{"compound": "Ba2PbSnF8", "space_group": "P4mm, No. 99", "method": "PET-MAD-S 1.6+D3(BJ) (machine-learned potential)", "C44 [GPa]": 19.16, "νH": 0.282}
{"compound": "rock-salt ScS", "space_group": "Fm-3m", "system": "+1.5% biaxial strain in the (110) plane, other dimensions held", "method": "PET-OMAD-S (machine-learned potential)", "remark": "without LO-TO splitting", "highest phonon wavenumber at q = 0 (without LO–TO splitting) [cm⁻¹]": 320}
{"compound": "Ca3Zn6As3BiP2", "space_group": "P31m, No. 157", "method": "HSEsol", "calculated bandgap energy [eV]": 1.05}
{"compound": "Ni3Al2", "space_group": "P4/mmm, No. 123", "system": "(001) in-plane biaxial strain of +2.25%", "method": "PBE", "remark": "doubtful", "largest local spin magnetic moment μ_spin [μ_B]": 0.180}
{"compound": "TiO2(B)", "space_group": "C2/m, No. 12", "system": "under uniaxial strain of -2% in the [010] direction", "method": "r2SCAN", "remark": "doubtful", "directional harmonic mean hole mass ⟨1/mh*⟩⁻¹ [m_e]": 3.894, "expt.": "unstrained TiO2 (anatase, I41/amd): hole mass = 0.8 m_e (298 K)"}
{"compound": "Sr2TiMnO6", "space_group": "P4/mmm, No. 123", "method": "PET-OMat-S (machine-learned potential)", "remark": "not the ground state", "bulk elastic modulus [GPa]": 146}
{"compound": "Hf2Au", "space_group": "I4/mmm, No. 139", "method": "PBE", "volume [Å³ per atom]": 20.5, "expt.": "volume = 20.19 Å³/atom (diffraction)"}
{"compound": "Nb4WCN4", "space_group": "P3m1, No. 156", "method": "PET-OMat-S (machine-learned potential)", "VRH shear modulus G [GPa]": 192.8, "isotropic Young's modulus in the Voigt–Reuss–Hill (VRH) scheme [GPa]": 479.9, "C11 [GPa]": 558.3, "C12 [GPa]": 181.5, "C13 [GPa]": 162.1, "C33 [GPa]": 701.7}